Computed values

Calculations on Lu1 N3 W1 (R3c, #161) with r2SCAN meta-GGA yield a Hill shear modulus of 40.56 GPa, an E_VRH of 113.3 GPa, a c11 of 388.0 GPa, a c12 of 184.6 GPa and a c13 of 103.8 GPa.

Calculations on C11H13ClN2O (P-1) (+1.5% uniaxial strain along [100]) with rVV10 yield a theoretical bandgap of 2.99 eV.

With DFT-LDA, we obtain for Sr2MgAl3 (Cm) a ΔHf of -0.27 eV/atom.

With DFT (PBEsol), we obtain for Pu4BiP3 (Pm-3m) a ΔHf of -0.93 eV/atom.

Calculations on As2 Ga5 P1 Sb2 (I-4m2, #119) with DFT (PBEsol) yield a ΔHf of -0.21 eV/atom.

With r2SCAN0, we obtain for brannerite-type ZnV2O6 (C2/m) a theoretical lowest direct bandgap of 4.654 eV. When ZnV2O6 (C2/m) is measured, the smallest direct gap is 2.6 eV (powder, diffuse reflectance).

With r2SCAN meta-GGA, we obtain for Nb4 P5 (I4/m, #87) ((001) plane strained biaxially by +0.5%) a length of lattice vector a of 7.906 Å, a unit-cell parameter c of 4.978 Å, a density ρ of 5.619 g cm⁻³, a mean NN distance of 2.498 Å, a shortest Nb–neighbor distance in the first coordination shell of 2.498 Å and a longest Nb bond length in the first coordination shell of 2.632 Å.

Calculations on CsRbCu2SbP (P-3m1) with PET-OMat-S (machine-learned potential) yield a lowest zone-center optical phonon frequency (negative if imaginary) of 19.14 cm^-1.

Calculations on strontium trisulfide (Aea2, #41) (+2.4% biaxial (001) strain at constant perpendicular cell length) with vdW-DF3-opt1 yield a CBM effective mass of 0.73 m_0.

With r2SCANh, we obtain for CdGeI4 (C2/m) (at 6 GPa) a theoretical bandgap of 2.31 eV.

Calculations on chalcopyrite magnesium silicon arsenide (I-42d, #122) (-4.5% biaxial (100) strain at constant perpendicular cell length) with SCAN yield an energy at which optical absorption first reaches 10 per micrometre of 2.836 eV, a R(589 nm) of 29.60 %, a refractive index at a wavelength of 589 nm of 3.387, an optical extinction coefficient at a wavelength of 589 nm of 0.006, a refractive index at a wavelength of 193 nm of 1.760 and an optical extinction coefficient at a wavelength of 193 nm of 2.512.

Calculations on In1 N4 Sc3 (R3m, #160) ((0001) plane strained biaxially by +1.2%) with r2SCAN meta-GGA yield a reciprocal of the direction-averaged inverse hole effective mass of 0.650 m_0, an energy relative to the unstrained structure of 3.337 meV per atom and an average of the two in-plane principal stresses (tension taken as positive) of 3.177 GPa.

With MACE-MPA-0 (machine-learned potential), we obtain for As1 Ba2 Cs2 P1 (P4mm, #99) a ΔHf of -0.70 eV/atom.

Calculations on O8 Ti3 W1 (Immm, #71) ((001) plane strained biaxially by -1.2%) with DFT (PBEsol) (remark: doubtful: the average over energy may be far from the value at the Fermi level itself, and can even change the other way) yield a density of states N(E) averaged over approximately EF ± 0.4 eV of 0.498 states/eV per atom.

Calculations on Ca1 Cu2 Ge2 Sc1 (P-3m1, #164) with r2SCAN meta-GGA yield a density of states N(E) averaged over approximately EF ± 0.2 eV of 0.402 states/eV per atom.

With optB88-vdW, we obtain for oxygen (Cmcm, #63) (starting from the P-1 structure) a Hill shear modulus of 7.42 GPa, an E_VRH of 19.85 GPa, a relative total energy (Cmcm phase taken as zero) of 0.02 meV per atom and a ν_VRH of 0.337.